| formula | space group | system | theory | remark | result | lab value |
|---|---|---|---|---|---|---|
| CrNiAs | P-62m | -3.6% biaxial strain in the (0001) plane | PBEsol | - | density of states N(E) averaged over approximately E_F ± 0.2 eV 0.709 states/eV per atom; spin polarization around the Fermi energy 26.73 %; maximum spin magnetic moment on a single atom 2.513 Bohr magnetons; E(ε) − E(0) 25.61 meV atom⁻¹; mean biaxial stress (tension positive) -9.537 GPa | unstrained CrNiAs (P-62m): ordered moment 1.25 μB (powder, for Cr, neutron diffraction) |
| Ga₇As₆Sb | I-4m2 | - | PET-OMat-S (machine-learned potential) | - | incompressibility 57 GPa | - |
| GaAl₅N₆ | R3 | on the lattice of InAl5N6 | PBEsol | - | minimum optical phonon frequency ω_min at the Γ point (imaginary modes negative) 198.8 cm^-1; average high-frequency dielectric constant 4.880; isotropically averaged refractive index n(λ → ∞) 2.209; optical birefringence (extraordinary minus ordinary) 0.046 | - |
| AuPO₂ | R-3m | - | PBEsol | doubtful | mass per unit volume 8.395 g/cc | - |
| CoGe | P6₃/mmc | - | LDA | - | density of states N(E) averaged over approximately E_F ± 0.2 eV 0.892 states/eV per atom; E − E(P213) 515.2 meV atom⁻¹ | - |
| CuMnO₂ | P-1 | at 10 GPa | PBEsol | - | cell parameter a 2.785 angstrom; unit-cell parameter b 2.910 angstrom; c lattice constant 5.845 angstrom; mass per unit volume 6.066 g/cc; avg. NN distance r_NN 1.827 angstrom; distance from oxygen to the closest atom in its first coordination shell 1.808 angstrom | CuMnO2 (crednerite, C2/m) at ambient pressure: density 5.49 g/cm³ (calculated from cell); CuMnO2 (P-1): a = 2.88 Å (2 K, neutron powder diffraction, on the paper's own axes) |
| Mg₂GeSiO₆ | R3 | R3 order with 75% unlike pairs | rigid-ion Morse (force field) | - | total energy with respect to the R3 configuration with 25% unlike-atom pairs 52.73 meV atom⁻¹ | - |
| Cd₄HgS₅ | Imm2 | - | LDA | - | V/N 23.8 Å³/atom | - |
| CaIn | Pm-3m | - | MACE-MPA-0 (machine-learned potential) | - | modulus of rigidity (Hill average) 21.41 GPa; Young's modulus (Voigt–Reuss–Hill average) 52.17 GPa; elastic modulus C11 47.39 GPa; elastic modulus C12 22.63 GPa; elastic modulus C44 30.89 GPa; Poisson's ratio (Voigt–Reuss–Hill average) 0.218 | - |
| KLaO₂ | R-3m | +2.4% biaxial strain in the (10-10) plane | PET-OMat-S+D3(BJ) (machine-learned potential) | - | V/N 19.0 Å³/atom | unstrained KLaO2 (R-3m): volume 18.49 Å³/atom (diffraction) |
| BaGaGeH | P3m1 | - | PBE | doubtful: the gap is so narrow that the bands may be crossed or inverted | theoretical lowest direct band-gap energy E_dir 0.060 eV | - |
| 3C-SiC | - | +1% uniaxial strain along [110] | PBEsol | - | static dielectric constant κ 10.4 | unstrained SiC (3C, F-43m): static permittivity 9.7 (298 K) |
| Na₅LiS₆ | Amm2 | at 0.5 GPa | HSE06@PBE | - | theoretical lowest direct band-gap energy E_dir 2.703 eV | - |
| CaMg₂Sb₂ | P-3m1 | - | r2SCAN | - | V/N 28.5 Å³/atom | volume 28.51 Å³/atom (diffraction) |
| GeSe | - | two-dimensional (2D) nanosheet, +2% biaxial strain in its plane | PW91 | - | E(ε) − E(0) 5.298 meV atom⁻¹; avg. in-plane σ_2D (tension > 0) 0.918 N/m | - |
| TiSi₄C₅ | R3m | - | PBEsol | - | directionally averaged hole effective mass (harmonic mean) 0.797 m0 | - |